{"compound": "TaC", "space_group": "P63mc", "method": "revPBE", "remark": "doubtful", "density of states within about 0.2 eV of the Fermi level [states/eV per atom]": 0.364}
{"compound": "rhombohedral ordered Si0.5Ge0.5", "space_group": "R3", "method": "GFN1-xTB (tight binding)", "bulk modulus [GPa]": 77}
{"compound": "half-Heusler LuPtBi", "method": "r2SCAN meta-GGA", "density [g/cm³]": 13.21, "mean distance to the nearest neighbour [Å]": 2.870, "lattice constant a [Å]": 6.628, "mean distance from the Pt site to its 8 nearest neighbours [Å]": 2.870, "experimental value": "a = 6.586 Å (295 K, powder X-ray diffraction refinement)"}
{"compound": "hexagonal ordered KCd0.5Zn0.5P", "space_group": "P-6m2", "method": "r2SCAN meta-GGA", "elastic Debye temperature [K]": 301.6}
{"compound": "monoclinic SnGeSiO6", "space_group": "P2", "method": "DFT (PBE)", "energy of formation [eV/atom]": -1.87}
{"compound": "hexagonal ScInO3", "space_group": "P6_3/mmc", "method": "vdW-DF-cx", "computed smallest direct gap [eV]": 2.361}
{"compound": "GeSi5N8", "space_group": "Pm", "system": "+1.2% biaxial strain in the (010) plane", "method": "DFT (PBEsol)", "longest distance from N to its first shell of neighbours [Å]": 1.858, "strain normal to the (010) plane [%]": -0.503}
{"compound": "zinc-blende aluminum phosphide", "method": "PW91", "computed band gap [eV]": 1.63, "experimental value": "band gap = 2.45 eV (300 K, indirect)"}
{"compound": "Hg4MgSeTe4", "space_group": "I-4", "system": "-1.5% uniaxial strain along [110]", "method": "DFT-LDA", "volume [Å³/atom]": 32.4}
{"compound": "hexagonal ordered TiSi0.5Ge0.5", "space_group": "P-6m2", "system": "biaxially strained by -1% in the (11-20) plane", "method": "DFT (PBEsol)", "volume [Å³/atom]": 16.8}
{"compound": "CuPt-ordered GaP0.5As0.5", "space_group": "R3m", "system": "uniaxial strain ε = +1.6% along [0001]", "method": "PET-OMat-S (machine-learned potential)", "energy relative to the unstrained cell [meV/atom]": 2.381, "uniaxial stress, positive in tension [GPa]": 2.109}
{"compound": "CdCl2-type manganese(II) chloride", "method": "rev-vdW-DF2", "remark": "not the ground state", "lowest optical phonon at the zone centre (negative if imaginary) [cm⁻¹]": 136.8}
{"compound": "chalcopyrite zinc silicon arsenide", "space_group": "I-42d", "system": "biaxially strained by -2% in the (100) plane", "method": "DFT (PBEsol)", "remark": "doubtful", "static permittivity": 14.3}
{"compound": "monoclinic In2S2Se", "space_group": "Cc", "method": "PET-MAD-S 1.6 (machine-learned potential)", "shear modulus (Hill average) [GPa]": 21.95, "Young's modulus (Hill average) [GPa]": 59.96, "Poisson's ratio (Hill average)": 0.366, "longitudinal speed of sound in a polycrystal [km/s]": 4.429, "transverse speed of sound in a polycrystal [km/s]": 2.037, "elastic Debye temperature [K]": 238.9}
{"compound": "rhombohedral FeMnSSe", "space_group": "R3m", "system": "biaxially strained by -2.4% in the (10-10) plane", "method": "MACE-MPA-0 (machine-learned potential)", "volume [Å³/atom]": 17.1}
{"compound": "trigonal lutetium fluoride", "space_group": "P-3m1", "method": "DFT (PBEsol)", "remark": "without LO-TO splitting", "top optical phonon [cm-1]": 443, "experimental value": "LuF3 (Pnma): highest zone-centre phonon = 528 cm⁻¹ (295 K, polarized Raman)"}
{"compound": "trigonal TaWN2", "space_group": "P-3m1", "method": "PW91", "remark": "doubtful: it includes the strain energy of another functional's geometry", "energy of formation [eV/atom]": -0.79}
{"compound": "ordered BiSbSe1.5Te0.5S", "system": "atomically thin sheet", "method": "HSE06@PBE", "remark": "doubtful", "electron affinity [eV]": 4.88}
{"compound": "tetragonal Ba2PbTiO6", "space_group": "P4mm", "method": "SevenNet-0 (machine-learned potential)", "bulk modulus [GPa]": 99}
{"compound": "monoclinic ordered Si0.5Ge2.5N4", "space_group": "Pm", "system": "+1.5% shear, axes [010] and [001]", "method": "DFT (PBE)", "remark": "doubtful", "hole mass (harmonic mean over directions) [m_e]": 8.515}
{"compound": "monoclinic Pb3HgS2Se2", "space_group": "Cm", "method": "PET-OMat-S (machine-learned potential)", "volume [Å³/atom]": 33.9}
{"compound": "hexagonal Ba2PtAuAs2", "space_group": "P-6m2", "system": "under biaxial strain of +1.5% in the (11-20) plane, other dimensions fixed", "method": "DFT (PBE)", "mean distance to the nearest neighbour [Å]": 2.880, "shortest distance from Pt to its first shell of neighbours [Å]": 2.588, "longest distance from Pt to its first shell of neighbours [Å]": 2.606}
{"compound": "cubic Ba2TiSnO6", "space_group": "Fm-3m", "method": "DFT (PBE)", "remark": "doubtful", "mean electron mass [m_e]": 0.47}
{"compound": "hexagonal YV6Sn6", "space_group": "P6/mmm", "method": "DFT (PBE)", "net moment [μB/atom]": 0.00}
{"compound": "rhombohedral PtCrO2", "space_group": "R-3m", "method": "DFT (PBEsol)", "remark": "not the ground state", "spin polarisation near the Fermi level [%]": -0.58, "largest spin moment on one atom [μB]": 2.765}
{"compound": "monoclinic KPS3", "space_group": "C2/m", "method": "rev-vdW-DF2", "remark": "doubtful", "mean electron mass [m_e]": 1.70}
{"compound": "monoclinic ordered SnS1.5Se0.5", "space_group": "Cm", "system": "Cm-ordered, unlike-pair fraction 42%", "method": "DFT-LDA", "computed band gap [eV]": 0.63}
{"compound": "hexagonal Sr4Fe3Au6In13", "space_group": "P-6m2", "method": "DFT (PBE)", "lattice constant a [Å]": 12.87, "lattice constant c [Å]": 4.372}
{"compound": "rhombohedral ordered Ge0.75Sn0.25", "space_group": "R3m", "system": "uniaxial strain ε = -1.5% along [11-20]", "method": "DFT (PBE)", "lattice constant c [Å]": 20.85, "density [g/cm³]": 5.227, "mean distance to the nearest neighbour [Å]": 2.541, "shortest distance from Ge to its first shell of neighbours [Å]": 2.494, "longest distance from Ge to its first shell of neighbours [Å]": 2.686, "mean transverse strain [%]": 0.345}
{"compound": "alpha-Zr", "space_group": "P63/mmc", "system": "+2.25% shear strain between [0001] and [1-100]", "method": "EAM (force field)", "remark": "without LO-TO splitting", "top optical phonon [cm-1]": 170}
{"compound": "V2O5", "space_group": "I4/mmm", "method": "DFT (PBEsol)", "volume [Å³/atom]": 15.1, "experimental value": "V2O5 (Pmmn): volume = 12.80 Å³/atom (292 K, diffraction)"}
{"compound": "perovskite potassium nickel trifluoride", "method": "DFT (PBEsol)", "lattice constant a [Å]": 3.976, "density [g/cm³]": 4.089, "mean distance to the nearest neighbour [Å]": 2.153, "experimental value": "a = 4.013 Å (perovskite, cubic perovskite cell), density = 3.978 g/cm³ (perovskite, 298 K, X-ray density, X-ray powder diffraction)"}